Simulation summary

According to DFT (r2SCAN), Mn3IrSn (space group P213) has an atomic volume of 17 A^3/atom.
According to r²SCAN+rVV10, triclinic Zn₉Rh₃As₇ (space group #1) (NSP calculation) has a heat of formation of -0.2 eV atom⁻¹.
According to r²SCAN+rVV10, ScGa2 (space group P6/mmm) has a net magnetic moment μ of 0.0 μ_B/atom.
According to DFT (r2SCAN), orthorhombic Al₂MgS₄ (space group #31) has an atomic volume of 22 A^3/atom. In the lab, Al2MgS4 (Pnma) shows a volume of 19.10 Å³/atom (diffraction).
At the DFT (r2SCAN) level, monoclinic Hf₂PdO₅ (space group #5) (NSP calculation) shows a theoretical minimum direct band gap of 0.25 eV.
According to r²SCAN+rVV10, triclinic VNbO₄F₂ (space group #2) has an atomic volume of 12 A^3/atom.
According to DFT (r2SCAN), orthorhombic IrSr₂SiSe₆ (space group #65) has a crystallographic density D_x of 6.11 g/cm^3, an energy above the lowest-energy combination of other phases of 329 meV/atom, a cohesive energy per atom of 3.98 eV atom⁻¹ and a total density of states (TDOS) at E_F of 0.44 per eV per atom.
At the DFT (r2SCAN) level, Cr6Ru (space group R-3m) shows a crystallographic density D_x of 7.47 g/cm^3, an energy above the lowest-energy combination of other phases of 69 meV/atom, a cohesive energy per atom of 3.82 eV atom⁻¹ and a total density of states (TDOS) at E_F of 0.23 per eV per atom.
According to r²SCAN+rVV10, MgPtMoO6 (space group P-1) has an atomic volume of 11 A^3/atom.
At the hybrid DFT (HSE06) level, hexagonal ZrF₂ (space group #194) shows a theoretical E_gap of 2.4 eV.
At the hybrid DFT (HSE06) level, GeMoO4 (space group P-1) shows a theoretical minimum direct band gap of 1.87 eV.
At the DFT (r2SCAN) level, triclinic NbMg₃O₅ (space group #1) shows a heat of formation of -2.9 eV atom⁻¹.